Computed values

At the HSE06 hybrid DFT level, ZrTa(PO4)3 in R3c shows an optical permittivity ε_opt of 2.83, an index of refraction of 1.68, a linear birefringence of 0.028, a reflectance in the transparent region below the gap of 0.065 and a high-frequency polarizability α_∞ of 22.8 Å³ per formula unit.

At the r2SCAN meta-GGA level, CaC2O2N2 in R3c shows an optical permittivity ε_opt of 3.14, an ionic permittivity of 6.68, an index of refraction of 1.77, a linear birefringence of 0.306, a reflectance in the transparent region below the gap of 0.078 and a high-frequency polarizability α_∞ of 7.64 Å³ per formula unit.

According to HSE06 hybrid DFT, Ti(IO₃)₄ (titanium iodate) in No. 2 has an optical permittivity ε_opt of 4.17, an index of refraction of 2.04, a linear birefringence of 0.219, a reflectance in the transparent region below the gap of 0.117 and a high-frequency polarizability α_∞ of 31.9 Å³ per formula unit.

According to HSE06 hybrid DFT, Zn₂TaMoO₆ in No. 11 has an optical permittivity ε_opt of 5.23, an index of refraction of 2.29, a linear birefringence of 0.132, a reflectance in the transparent region below the gap of 0.153 and a high-frequency polarizability α_∞ of 15.3 Å³ per formula unit.

According to HSE06 hybrid DFT, Ca₂MgSe₃ in No. 71 has an optical permittivity ε_opt of 5.31, an index of refraction of 2.30, a linear birefringence of 0.004, a reflectance in the transparent region below the gap of 0.156 and a high-frequency polarizability α_∞ of 20.5 Å³ per formula unit.

According to r2SCAN meta-GGA, PbTiO₄ in No. 109 (remark: has imaginary modes) has an optical permittivity ε_opt of 6.63, an index of refraction of 2.57, a linear birefringence of 0.247, a reflectance in the transparent region below the gap of 0.194, a high-frequency polarizability α_∞ of 11.4 Å³ per formula unit and a highest polar LO phonon frequency of 716 cm-1.

At the r²SCAN and r²SCAN+rVV10 level, Sb(TeO3)Cl in Pnma (remark: has imaginary modes) shows an optical permittivity ε_opt of 4.46, an index of refraction of 2.11, a linear birefringence of 0.191, a reflectance in the transparent region below the gap of 0.128, a high-frequency polarizability α_∞ of 13.9 Å³ per formula unit and a highest polar LO phonon frequency of 809 cm-1.

According to r²SCAN and r²SCAN+rVV10, 2H-MoS2 in P63/mmc has an optical permittivity ε_opt of 11.7, an ionic permittivity of 0.09, an index of refraction of 3.42, a linear birefringence of 1.431, a reflectance in the transparent region below the gap of 0.300 and a high-frequency polarizability α_∞ of 10.1 Å³ per formula unit. As measured, it has an electronic permittivity of 6.2 (single crystal, along c, oscillator fit to polarized infrared reflectance), a refractive index of 4.7 (molybdenite, at 589.3 nm) and a size of the birefringence of 1.34 (layered, uniaxial, at 1550 nm, optically negative, spectroscopic ellipsometry).

According to HSE06 hybrid DFT, BiSbTe2S in R3m has an optical permittivity ε_opt of 19.2, an index of refraction of 4.38, a linear birefringence of 1.114, a reflectance in the transparent region below the gap of 0.395 and a high-frequency polarizability α_∞ of 31.7 Å³ per formula unit.

According to HSE06 hybrid DFT, Sr₄Mn₃O₁₀ in No. 64 has an optical permittivity ε_opt of 4.54, an index of refraction of 2.13, a linear birefringence of 0.146, a reflectance in the transparent region below the gap of 0.130 and a high-frequency polarizability α_∞ of 27.6 Å³ per formula unit.

At the HSE06 hybrid DFT level, Mn₂HfWO₈ in No. 65 shows an optical permittivity ε_opt of 5.12, an index of refraction of 2.26, a linear birefringence of 0.429, a reflectance in the transparent region below the gap of 0.150 and a high-frequency polarizability α_∞ of 19.0 Å³ per formula unit.

At the HSE06 hybrid DFT level, Suzuki-type Li₆VCl₈ shows an optical permittivity ε_opt of 2.89, an index of refraction of 1.70, a linear birefringence of 0.000, a reflectance in the transparent region below the gap of 0.067 and a high-frequency polarizability α_∞ of 24.9 Å³ per formula unit.

According to HSE06 hybrid DFT, Gd(SeO₃)Cl in No. 62 has an optical permittivity ε_opt of 3.09, an index of refraction of 1.76, a linear birefringence of 0.099, a reflectance in the transparent region below the gap of 0.075 and a high-frequency polarizability α_∞ of 11.3 Å³ per formula unit.

According to r2SCAN meta-GGA, ScSnTaO₆ in No. 102 has an optical permittivity ε_opt of 4.53, an ionic permittivity of 17.7, an index of refraction of 2.13, a linear birefringence of 0.123, a reflectance in the transparent region below the gap of 0.130 and a high-frequency polarizability α_∞ of 13.9 Å³ per formula unit.

At the r2SCAN meta-GGA level, Al2Sn(BO3)2F2 in I41/amd shows an optical permittivity ε_opt of 2.44, an ionic permittivity of 3.05, an index of refraction of 1.56, a linear birefringence of 0.013, a reflectance in the transparent region below the gap of 0.048 and a high-frequency polarizability α_∞ of 14.0 Å³ per formula unit.

At the r2SCAN meta-GGA level, PtSi₃P₂ in No. 1 shows an optical permittivity ε_opt of 16.3, an ionic permittivity of 1.88, an index of refraction of 4.04, a linear birefringence of 0.218, a reflectance in the transparent region below the gap of 0.364 and a high-frequency polarizability α_∞ of 20.5 Å³ per formula unit.

According to HSE06 hybrid DFT, InF₂ in No. 15 has an optical permittivity ε_opt of 3.12, an index of refraction of 1.77, a linear birefringence of 0.076, a reflectance in the transparent region below the gap of 0.077 and a high-frequency polarizability α_∞ of 4.89 Å³ per formula unit.

According to HSE06 hybrid DFT, LaBiO₃ in No. 148 has an optical permittivity ε_opt of 4.57, an index of refraction of 2.14, a linear birefringence of 0.080, a reflectance in the transparent region below the gap of 0.131 and a high-frequency polarizability α_∞ of 11.2 Å³ per formula unit.

According to HSE06 hybrid DFT, RbCr₃S₅ in No. 12 has an optical permittivity ε_opt of 7.21, an index of refraction of 2.68, a linear birefringence of 0.367, a reflectance in the transparent region below the gap of 0.209 and a high-frequency polarizability α_∞ of 28.4 Å³ per formula unit.

At the HSE06 hybrid DFT level, Ca₃MgTe₄ in No. 65 shows an optical permittivity ε_opt of 6.23, an index of refraction of 2.50, a linear birefringence of 0.005, a reflectance in the transparent region below the gap of 0.183 and a high-frequency polarizability α_∞ of 37.0 Å³ per formula unit.

According to r²SCAN and HSE06, AgSO₄·H₂O in No. 2 has an optical permittivity ε_opt of 3.49, an ionic permittivity of 3.64, an index of refraction of 1.87, a linear birefringence of 0.315, a reflectance in the transparent region below the gap of 0.092 and a high-frequency polarizability α_∞ of 10.9 Å³ per formula unit.

According to HSE06 hybrid DFT, Ba₂V₃F₁₂ in No. 2 has an optical permittivity ε_opt of 3.62, an index of refraction of 1.90, a linear birefringence of 0.889, a reflectance in the transparent region below the gap of 0.097 and a high-frequency polarizability α_∞ of 26.1 Å³ per formula unit.

At the r2SCAN meta-GGA level, high-barium disilicate shows an optical permittivity ε_opt of 2.62, an ionic permittivity of 5.69, an index of refraction of 1.62, a linear birefringence of 0.025, a reflectance in the transparent region below the gap of 0.056 and a high-frequency polarizability α_∞ of 10.2 Å³ per formula unit. Experimentally, BaSi2O5 (amorphous) has a refractive index of 1.61 (at 589 nm, glass).

At the HSE06 hybrid DFT level, ZnH₄C₄O₄ (zinc succinate) in No. 5 shows an optical permittivity ε_opt of 2.38, an index of refraction of 1.54, a linear birefringence of 0.127, a reflectance in the transparent region below the gap of 0.045 and a high-frequency polarizability α_∞ of 10.3 Å³ per formula unit.

According to r²SCAN and r²SCAN+rVV10, AuInS₂ in No. 72 has an optical permittivity ε_opt of 6.46, an ionic permittivity of 2.07, an index of refraction of 2.54, a linear birefringence of 0.360, a reflectance in the transparent region below the gap of 0.189 and a high-frequency polarizability α_∞ of 14.7 Å³ per formula unit.

According to r2SCAN meta-GGA, Na₂Se₂O₇ in No. 2 has an optical permittivity ε_opt of 2.56, an ionic permittivity of 3.39, an index of refraction of 1.60, a linear birefringence of 0.079, a reflectance in the transparent region below the gap of 0.053 and a high-frequency polarizability α_∞ of 12.6 Å³ per formula unit.

According to r2SCAN meta-GGA, Ca₅Te₃O₁₄ in No. 64 has an optical permittivity ε_opt of 3.57, an ionic permittivity of 15.8, an index of refraction of 1.89, a linear birefringence of 0.032, a reflectance in the transparent region below the gap of 0.095 and a high-frequency polarizability α_∞ of 31.3 Å³ per formula unit.

At the HSE06 hybrid DFT level, Ca2(CO3)F2 in Pbcn shows an optical permittivity ε_opt of 2.50, an index of refraction of 1.58, a linear birefringence of 0.081, a reflectance in the transparent region below the gap of 0.051 and a high-frequency polarizability α_∞ of 7.43 Å³ per formula unit. Measurements on it find a refractive index of 1.593 (brenkite, at 589 nm, greatest principal value).

According to r2SCAN meta-GGA, InAl₂N₃ in No. 36 has an optical permittivity ε_opt of 5.06, an ionic permittivity of 4.68, an index of refraction of 2.25, a linear birefringence of 0.047, a reflectance in the transparent region below the gap of 0.148 and a high-frequency polarizability α_∞ of 9.77 Å³ per formula unit.

At the r2SCAN meta-GGA level, AgPtPS₂ in No. 36 shows an optical permittivity ε_opt of 14.0, an ionic permittivity of 2.99, an index of refraction of 3.74, a linear birefringence of 0.275, a reflectance in the transparent region below the gap of 0.334 and a high-frequency polarizability α_∞ of 17.8 Å³ per formula unit.

According to r2SCAN meta-GGA, Zr₂Pd₂GaSb in No. 122 has an optical permittivity ε_opt of 18.9, an ionic permittivity of 4.01, an index of refraction of 4.35, a linear birefringence of 0.007, a reflectance in the transparent region below the gap of 0.392 and a high-frequency polarizability α_∞ of 25.1 Å³ per formula unit.

At the r²SCAN+U and HSE06 level, Ni2InSbO6 in R3 shows an optical permittivity ε_opt of 4.26, an ionic permittivity of 6.14, an index of refraction of 2.06, a linear birefringence of 0.023, a reflectance in the transparent region below the gap of 0.121 and a high-frequency polarizability α_∞ of 13.8 Å³ per formula unit.